Experimentally, TiPd3 (Pm-3m) has a volume of 13.94 Å³/atom (diffraction). With DFT-PBEsol, we obtain for tetragonal TiPd3 in I4/mmm a mean atomic volume of 15 A^3/atom. Calculations on orthorhombic Zr2Zn3Ge in Pmm2 with DFT-PBEsol yield a mean atomic volume of 17 A^3/atom. Calculations on tetragonal MnPb2 in I4/mcm with N12 (remark: not the ground state) yield a mean atomic volume of 22 A^3/atom. With DFT-PBEsol, we obtain for monoclinic ordered Sn0.625Si0.375 in Cm a mean atomic volume of 29 A^3/atom. Calculations on orthorhombic ordered LaCo2Sb0.5As1.5 in Amm2 with r2SCAN+rVV10 yield a mean atomic volume of 18 A^3/atom. With r2SCAN+D3(BJ), we obtain for AlGa3N4 in I-42m a mean atomic volume of 11 A^3/atom. Calculations on monoclinic ordered In0.25Ga0.75Sb in Pm with hybrid DFT (HSE06) yield a mean atomic volume of 30 A^3/atom. With DFT (r2SCAN), we obtain for monoclinic Ba2V2O7 in C2/m a mean atomic volume of 18 A^3/atom. With MACE-MPA-0 (machine-learned potential), we obtain for trigonal NbTi2C2N in P3m1 a mean atomic volume of 10 A^3/atom. Calculations on rhombohedral ZnGa4P4S in R3m (+1.5% isotropic strain within the (11-20) plane) with vdW-DF2 yield a mean atomic volume of 23 A^3/atom. Calculations on cubic TiAl3 (+1% [110] uniaxial strain) with DFT (r2SCAN) yield a mean atomic volume of 16 A^3/atom. Calculations on tetragonal NbAu2Ag in P4/mmm with DFT (LDA) yield a mean atomic volume of 16 A^3/atom. Calculations on orthorhombic Nb4Mo3Pt in Pmmm (+3% isotropic strain within the (001) plane) with GAM yield a mean atomic volume of 17 A^3/atom. Calculations on cubic V2NbFe in Fm-3m with revTPSS yield a mean atomic volume of 13 A^3/atom. With DFT (r2SCAN), we obtain for cubic TiNi4Cu in F-43m a mean atomic volume of 12 A^3/atom. With r2SCAN-L, we obtain for AlBNP in P3m1 (at 10 GPa) a mean atomic volume of 11 A^3/atom.